CdBiS2Br in C2/m; PET-MAD-S 1.6 (machine-learned potential); volume per atom: 25 Å3/atom; vs observed: volume 24.94 Å³/atom (293 K, diffraction)
B20 PtAl in P213, (001) surface, 7.4 Å film; PBEsol (remark: doubtful: it includes the strain energy of another functional's geometry); surface energy σ: 1.8 J/m2
Hf2ZrS2Se4 in Cm, sheet, 1 layer; rVV10 (remark: doubtful); electron effective mass: 0.41 m_0
MoRu intermetallic in P-6m2; PBEsol; volume per atom: 14 Å3/atom
GaAs (gallium arsenide), (110) facet, 6.0 Å film; PBEsol; E_vac − E_CBM: 4.9 eV; vs observed: electron affinity 4.07 eV (single crystal, (110) face, photoelectric threshold minus gap)
Ni3PtSi4 (nickel platinum silicide) in Pm, neutral C_i defect, 32-atom cell; r²SCAN; N(E) within ~0.4 eV of EF: 0.289 states/eV per atom
ordered Sn0.5Si0.5C in P6_3mc, neutral Si_i defect, 32-atom cell, from the pure elements; r²SCAN (remark: doubtful: it includes the strain energy of another functional's geometry); formation energy: 6.7 eV
IrCoSi2 in P21, (100) surface, 9.1 Å film; vdW-DF; computed VBM–CBM gap: 0.0 eV
orthorhombic CaH2, (100) facet, 11.8 Å film; PBE+D3; computed lowest direct bandgap: 3.557 eV
gaspéite (NiCO3); PBEsol; lattice constant a: 4.575 Å; c-axis length: 14.48 Å; vs observed: a = 4.598, c = 14.723 Å (calcite type, 299 K, X-ray diffraction)
BiNb2Ge2Sb in P4mm; r²SCAN; N(E) within ~0.4 eV of EF: 0.256 states/eV per atom
Zn4TeSSe2 in Pm; PBEsol; K0: 63 GPa
β-Ga2O3 in C2/m, (100) facet, 12.1 Å film; HSE06@PBE; ionisation energy: 8.4 eV
TiAu2 intermetallic in I4/mmm, (001) facet, 4.2 Å film; PBEsol; magnetic moment per atom: 0.1 Bohr magnetons per atom
GeSi5 in Imm2, (100) surface, 7.8 Å film, hydrogen-capped; HSEsol; computed lowest direct bandgap: 1.840 eV
Pd in Fm-3m, (110) surface, 21.9 Å film; r²SCAN (remark: doubtful: it includes the strain energy of another functional's geometry); surface energy σ: 1.9 J/m2; vs observed: Pd (fcc, Fm-3m): mean surface energy 2.1 J/m²
Ni, neutral Va_Ni defect, 27-atom cell, from the pure elements; PBE; formation energy: 1.5 eV; vs observed: Ni (fcc, Fm-3m): vacancy formation energy 1.6 eV (monovacancy, quenching)
TiN (titanium nitride) in P-6m2, (11-20) facet, 8.6 Å film; PBEsol; N(E) within ~0.2 eV of EF: 0.644 states/eV per atom; spin polarisation near the Fermi level: 2.33 %
cubic RuTe2; PBEsol (remark: doubtful: it includes the strain energy of another functional's geometry); formation energy: -0.4 eV per atom; vs observed: formation enthalpy -179 kJ/mol (pyrite type, 298 K)
Li4SiGeO6 in Cm, (010) facet, 14.2 Å film; HSE06@PBE; E_vac − E_CBM: 1.4 eV
M'-type YTaO4, neutral Va_Ta defect, 24-atom cell, from the pure elements; PBE; formation energy: 17.1 eV
ordered AlP0.5As0.5 in R3m, (11-20) facet, 11.9 Å film; TPSS; E_vac − E_CBM: 4.4 eV
ordered AlP0.25As0.75 in Amm2, neutral Va_Al defect (next to 2 As and 2 P), 32-atom cell, from the pure elements; PBE+D3(BJ) (remark: doubtful: it includes the strain energy of another functional's geometry); formation energy: 4.6 eV
W3Mo5 in Pmmm, Nb substituting for W (next to 6 Mo and 2 W), 16.7% Nb; BLYP; N(E) within ~0.4 eV of EF: 0.560 states/eV per atom
PbSnSe2 (lead tin selenide) in R-3m, (11-20) facet, 17.3 Å film; r²SCAN; E_vac − E_CBM: 3.7 eV
VMn2Si in Fm-3m, (110) surface, 5.9 Å film; PBEsol (remark: doubtful); workfunction: 4.9 eV
InGa3TeSe3 in P3m1, neutral Va_Ga defect (next to 1 Ga and 3 Se), under -0.75% of biaxial strain in the (0001) plane (on the ordered crystal's own axes), 32-atom cell, from the pure elements; LDA (remark: doubtful: it includes the strain energy of another functional's geometry); formation energy: 1.4 eV
RbC8 in P6/mmm, (10-10) surface, 4.3 Å film; LDA; average distance from each atom to its closest neighbor: 1.455 Å; slab thickness d between the centres of the outermost atoms: 3.415 Å; minimum nearest-neighbour distance: 1.233 Å
Ta2O5 in Cmmm, (010) surface, 6.6 Å film; revPBE; E_vac − E_CBM: 3.4 eV; vs observed: Ta2O5 (phase not stated): electron affinity 3.2 eV
InNa3O2 in Pmmm, Zn substituting for In, 1 in 4; r²SCAN; lattice constant a: 3.394 Å; lattice constant b: 4.376 Å; c-axis length: 6.834 Å; doped-site bond distance d_avg, averaged over the 2 nearest neighbours: 1.768 Å; ΔV_atom/V_atom: -0.482 %
Se in P3121; PBE+D3(BJ); computed widest DOS gap near the Fermi level EF: 0.463 eV; computed E_gap (HOMO-LUMO): 0.463 eV; vs observed: band gap 1.74 eV
ZrO2 (zirconium oxide) in Pca2_1, (100) facet, 10.6 Å film; PBEsol; ionisation energy: 7.1 eV